With HSE, we obtain for La2Ni3MnGe4 [P-4m2] an average volume per atom of 18 Å³ per atom.

Calculations on D03 AlFe3 (-1.2% uniaxial strain along [111]) with MEAM (force field) yield an average volume per atom of 12 Å³ per atom.

Calculations on Ca3Nb2O8 [R-3m] with SevenNet-0 (machine-learned potential) yield an average volume per atom of 15 Å³ per atom.

With r²SCAN+SOC, we obtain for tetragonal indium gallium phosphide In4GaP5 [I-4] an average volume per atom of 25 Å³ per atom.

With GGA-PBEsol, we obtain for MnCu3Te4 [P-43m] an average volume per atom of 24 Å³ per atom.

With MACE-MPA-0 (machine-learned potential), we obtain for rhombohedral Nb-Cu-Al compound Nb2CuAl3 [R-3m] an average volume per atom of 15 Å³ per atom.

With GGA-PBEsol, we obtain for L10 CuAu [P4/mmm] an average volume per atom of 14 Å³ per atom. Measurements on CuAu (P4/mmm) find a volume of 14.39 Å³/atom (diffraction).

With PET-OMat-S (machine-learned potential), we obtain for monoclinic Zr-Ir-Rh-Co compound Zr8Ir5RhCo2 [Cm] an average volume per atom of 18 Å³ per atom.

Calculations on Mo3Cr5 [P4/mmm] with PET-OMat-S (machine-learned potential) yield an average volume per atom of 13 Å³ per atom.

Calculations on tetragonal Ta-Ti-Co-Al compound TaTiCo4Al2 [P4/mmm] with GGA-PBEsol yield an average volume per atom of 12 Å³ per atom.

Calculations on hexagonal Cr-Mo-Pt compound CrMoPt6 [P-6m2] with HSE (remark: doubtful) yield an average volume per atom of 15 Å³ per atom.

With WC, we obtain for tetragonal Cu-Al compound Cu8Al [I4/mmm] an average volume per atom of 12 Å³ per atom.